Simulation summary

Sc$_{2}$Te (space group No. 129)
functional: LDA
computed band gap: 0.00 eV

Mg$_{2}$ZnS$_{3}$ (space group No. 164)
functional: SCAN
computed band gap: 2.08 eV

CdZnSe$_{2}$ (space group No. 26)
functional: BLYP
computed band gap: 0.76 eV
observed: CdZnSe2 (alloy, F-43m): band gap 2.1 eV (experimental value quoted from Adachi's 2009 compilation)

In$_{3}$B$_{4}$P$_{6}$As (space group No. 160)
functional: LDA
computed band gap: 0.00 eV

Sr$_{2}$RuHgO$_{6}$ (space group No. 12)
functional: BLYP+U
computed band gap: 0.00 eV

In$_{3}$GaS$_{3}$Se$_{3}$ (space group No. 146), (0001) plane strained biaxially by -2%
functional: HSE06
computed band gap: 0.38 eV

Ti$_{3}$Mo$_{2}$Pt (space group No. 123), at 2 GPa
functional: HISS
computed band gap: 0.00 eV

CsZnScF$_{6}$ (space group No. 149)
functional: r²SCAN+SOC
computed band gap: 6.28 eV

GeTiO$_{4}$ (space group No. 65), with the lattice vectors of GeSiO$_{4}$
functional: HSE06
computed band gap: 3.25 eV

Pt2Cu3 (space group R-3m)
functional: vdW-DF3-opt1
computed band gap: 0.00 eV

Li2PbGeS3Se (space group Cm), -2% biaxial strain in the (010) plane
functional: r2SCAN
computed band gap: 2.35 eV

hexagonal Mo₂HfWS₈ (space group P-6m2, no. 187), on the lattice of WTiMo2S8
functional: HSEsol+SOC
computed band gap: 0.00 eV

IrZn$_{6}$ (space group No. 225)
functional: HISS
computed band gap: 0.00 eV

InLaTe$_{2}$ (space group No. 160)
functional: PBEsol
computed band gap: 0.30 eV

SrCd$_{2}$N$_{2}$ (space group No. 164), with the lattice vectors of SrCa$_{2}$N$_{2}$
functional: HLE17
computed band gap: 0.00 eV

RbAuF6 (space group R-3)
functional: HSE06
computed band gap: 4.52 eV

HfTa$_{2}$Pt$_{2}$S$_{10}$ (space group No. 12), (100) plane strained biaxially by -0.75%
functional: r2SCAN
computed band gap: 0.00 eV

AgY2ScC (space group P4/mmm), on the lattice of MgY2ScC
functional: LDA
computed band gap: 0.00 eV

α-Ti (space group No. 194), (10$\bar{1}$0) plane strained biaxially by +1.2%
functional: TM
computed band gap: 0.00 eV
observed: unstrained Ti (P63/mmc): band gap 0 eV (a metal, no gap)

V$_{3}$S$_{2}$ (space group No. 139), at 6 GPa
functional: rVV10
computed band gap: 0.00 eV

Ca$_{2}$La$_{4}$CoNi$_{3}$ (space group No. 8), biaxially strained by +2% in the (001) plane, cell otherwise fixed
functional: r²SCAN+SOC
computed band gap: 0.00 eV

In3Al2P3As2 (space group R3m), at 1.5 GPa
functional: LDA
computed band gap: 0.73 eV

In$_{3}$RhGa$_{2}$ (space group No. 71)
functional: HSE06
computed band gap: 0.00 eV

Ta$_{3}$In (space group No. 123), under uniaxial strain of +0.8% in the [001] direction
functional: HSE06
computed band gap: 0.00 eV